beta-uranyl oxide (P21) by HSE → V/N 15.5 Å^3/atom; vs experiment: UO3 (Pm-3m): volume = 17.82 Å³/atom (diffraction)
CsLiSO4 (caesium lithium sulphate) (Pnma) by RPBE → formation energy per atom -1.76 eV atom⁻¹
natalyite (NaVSi2O6) by HSEsol → V spin moment 1.50 Bohr magnetons
Bi2MnTe4 (manganese bismuth telluride) (R-3m) by r2SCAN+D4, Reuss's bound, as under hydrostatic pressure → bulk modulus B 28 GPa